Compound	Space group	measured	Method	Mass density [g/cc]	Mean nearest-neighbor separation [Å]	Cell parameter a [Å]	Cell length b [Å]	Lattice parameter c [Å]	Conventional unit cell angle β [°]
NbAs2 (niobium arsenide)	No. 12	density = 7.41 g/cm³ (monoclinic), a = 9.356, b = 3.383, c = 7.797 Å (powder X-ray diffraction, on the paper's own axes)	r2SCAN	7.387	2.608	9.370	3.416	7.835	119.5